Formula	Symmetry	System	expt.	Theory	Remark	Result
Bi2Se3O10	C2/c	-	-	r²SCAN	-	formation energy -1.04 eV per atom
Mg7P3	P6_3mc	-	-	PET-OMat-S (machine-learned potential)	without LO-TO splitting	highest zone-center phonon 326 cm⁻¹
CoCrF6	R-3	-	-	PBEsol+SOC	-	density of states within about 0.2 eV of the Fermi level 0.717 states/eV per atom; largest spin moment on one atom 2.888 μB; largest orbital moment on one atom, in size 0.226 μB
CuCaOS	P6_3mc	-	-	MACE-MPA-0 (machine-learned potential)	-	lowest optical phonon at the zone centre (negative if imaginary) 64.33 cm⁻¹
NbTlO4	P2/c	cell parameters taken from InNbO4	-	HSE	-	electron effective mass 0.81 electron masses
CuC6F5	Cmcm	-	-	rev-vdW-DF2	-	formation energy -0.63 eV per atom
PdPtSi	Amm2	-	-	r²SCAN	-	lattice constant a 3.559 Å; lattice constant b 11.19 Å; lattice constant c 6.481 Å; density 12.72 g/cm³; mean distance to the nearest neighbour 2.445 Å; shortest distance from Pt to its first shell of neighbours 2.391 Å
Mo3Cr4	C2/m	+0.75% equibiaxial strain in (001)	-	r²SCAN	-	reflectance at 589 nm 64.46 %; refractive index at 589 nm 4.255; extinction coefficient at 589 nm 4.502; refractive index at 193 nm 0.803; extinction coefficient at 193 nm 2.897
Mn2Pd5Si	Pbam	on the lattice of Mn2Ni5Si	-	r²SCAN	-	magnetic moment 1.17 μB per atom
Hf3Ge4	Cmcm	-	-	GGA-PBEsol	-	volume 17.9 Å³ per atom
La2Fe2Al2C	C2/m	-	-	MACE-MPA-0 (machine-learned potential)	doubtful: it relaxed to a cell whose proportions differ from the given one's by over 8%; without LO-TO splitting	highest zone-center phonon 815 cm⁻¹
ferroelectric orthorhombic HfO2	-	shear strain of +2.25% between the [010] and [001] directions	-	r²SCAN	-	energy relative to the unstrained cell 1.711 meV/atom; shear stress 2.187 GPa
SnAuCu	R-3m	-	-	SOGGA11	-	formation energy -0.09 eV per atom
ZrS	P4/nmm	uniaxial strain ε = -1% along [100]	unstrained ZrS (P4/nmm): volume 19.88 Å³/atom (diffraction)	r²SCAN	-	volume 18.0 Å³ per atom
fcc Li	-	-	Li (phase not stated): band gap 0 eV (a metal, no gap)	HSE	-	theoretical band gap 0.00 eV
IrNbBa2O6	Fm-3m	-	-	DFT-LDA	-	lowest optical phonon at the zone centre (negative if imaginary) 122.8 cm⁻¹